{"formula": "PbSiGe2", "sg": "P1", "case": "P1 order with 58% unlike pairs", "xc": "PET-OMat-S (machine-learned potential)", "polycrystalline shear wave velocity [km/s]": 2.130, "Debye temperature ΘD from the average sound velocity [K]": 234.9}
{"formula": "Ti3CN2", "sg": "Cmcm", "xc": "GFN1-xTB (tight binding)", "polycrystalline shear wave velocity [km/s]": 4.709, "Debye temperature ΘD from the average sound velocity [K]": 740.4}
{"formula": "Sn3SiO8", "sg": "Immm", "xc": "PBEsol", "polycrystalline shear wave velocity [km/s]": 3.757, "Debye temperature ΘD from the average sound velocity [K]": 561.1}
{"formula": "KCNTe", "sg": "Pbcm", "xc": "vdW-DF", "polycrystalline shear wave velocity [km/s]": 1.398, "Debye temperature ΘD from the average sound velocity [K]": 153.4}
{"formula": "ZnCd2Te3", "sg": "Cm", "xc": "PBE", "polycrystalline shear wave velocity [km/s]": 1.681, "Debye temperature ΘD from the average sound velocity [K]": 173.0}
{"formula": "InGaAlP3", "sg": "P3m1", "xc": "PBEsol", "polycrystalline shear wave velocity [km/s]": 3.259, "Debye temperature ΘD from the average sound velocity [K]": 386.1}
{"formula": "GaAlPBi", "sg": "Ima2", "xc": "PET-OMat-S (machine-learned potential)", "polycrystalline shear wave velocity [km/s]": 2.319, "Debye temperature ΘD from the average sound velocity [K]": 257.0}
{"formula": "Sn2GeSiO8", "sg": "Cmmm", "xc": "PBE", "polycrystalline shear wave velocity [km/s]": 4.268, "Debye temperature ΘD from the average sound velocity [K]": 642.3}
{"formula": "Hf2GeSiO8", "sg": "Cmm2", "xc": "PBEsol", "polycrystalline shear wave velocity [km/s]": 4.035, "Debye temperature ΘD from the average sound velocity [K]": 611.8}
{"formula": "WTa", "sg": "Cmmm", "xc": "PBE", "polycrystalline shear wave velocity [km/s]": 2.026, "Debye temperature ΘD from the average sound velocity [K]": 264.1}
{"formula": "SiSn", "sg": "P63mc", "xc": "SevenNet-l3i5 (machine-learned potential)", "polycrystalline shear wave velocity [km/s]": 2.475, "Debye temperature ΘD from the average sound velocity [K]": 269.5}
{"formula": "Ga4P3As", "sg": "I-42m", "xc": "r²SCAN", "polycrystalline shear wave velocity [km/s]": 3.525, "Debye temperature ΘD from the average sound velocity [K]": 422.6}
{"formula": "wurtzite InP", "sg": "P6_3mc", "xc": "LDA", "polycrystalline shear wave velocity [km/s]": 2.627, "Debye temperature ΘD from the average sound velocity [K]": 300.2, "measured": "InP (F-43m): transverse speed of sound 3.08 km/s, Debye temperature 321 K"}
{"formula": "face-centered cubic Al", "xc": "PBEsol", "polycrystalline shear wave velocity [km/s]": 3.897, "Debye temperature ΘD from the average sound velocity [K]": 514.0, "measured": "transverse speed of sound 3.04 km/s (approximate), Debye temperature 428 K (fcc)"}
{"formula": "BC8 Si", "xc": "PET-OMAD-S (machine-learned potential)", "polycrystalline shear wave velocity [km/s]": 3.866, "Debye temperature ΘD from the average sound velocity [K]": 490.9, "measured": "Debye temperature 517 K (polycrystal, calorimetric, low-temperature heat capacity); Si (Fd-3m): transverse speed of sound 5.84 km/s (approximate, anisotropic)"}
{"formula": "Ge3Sn3N8", "sg": "R-3m", "xc": "PBEsol", "polycrystalline shear wave velocity [km/s]": 4.297, "Debye temperature ΘD from the average sound velocity [K]": 626.7}
{"formula": "CsPbClI2", "sg": "Pmmm", "xc": "PBE", "polycrystalline shear wave velocity [km/s]": 0.952, "Debye temperature ΘD from the average sound velocity [K]": 89.36}
{"formula": "Al3GaSb2As2", "sg": "Amm2", "xc": "PBEsol", "polycrystalline shear wave velocity [km/s]": 2.785, "Debye temperature ΘD from the average sound velocity [K]": 311.7}
{"formula": "GeSi4C5", "sg": "R3m", "xc": "GFN1-xTB (tight binding)", "polycrystalline shear wave velocity [km/s]": 6.053, "Debye temperature ΘD from the average sound velocity [K]": 884.8}
{"formula": "GaBAsSb", "sg": "R3m", "xc": "PBE", "polycrystalline shear wave velocity [km/s]": 3.184, "Debye temperature ΘD from the average sound velocity [K]": 378.9}
{"formula": "Mg4CaO5", "sg": "Immm", "xc": "LDA", "polycrystalline shear wave velocity [km/s]": 5.654, "Debye temperature ΘD from the average sound velocity [K]": 865.7}
{"formula": "TiZrSrBaO6", "sg": "P4_2/m", "xc": "rigid-ion Morse (force field)", "remark": "doubtful", "polycrystalline shear wave velocity [km/s]": 3.959, "Debye temperature ΘD from the average sound velocity [K]": 552.4}
{"formula": "Al3As2P", "sg": "P3m1", "xc": "PBE+D3", "polycrystalline shear wave velocity [km/s]": 3.647, "Debye temperature ΘD from the average sound velocity [K]": 428.8}
{"formula": "AlN", "sg": "P6_3/mmc", "case": "NiAs-type before relaxation", "xc": "r²SCAN", "polycrystalline shear wave velocity [km/s]": 6.952, "Debye temperature ΘD from the average sound velocity [K]": 1122, "measured": "AlN (hexagonal, P63mc): Debye temperature 950 K (from elastic constants, from polycrystalline elastic constants); AlN (wurtzite, P63mc): transverse speed of sound 6333 m/s"}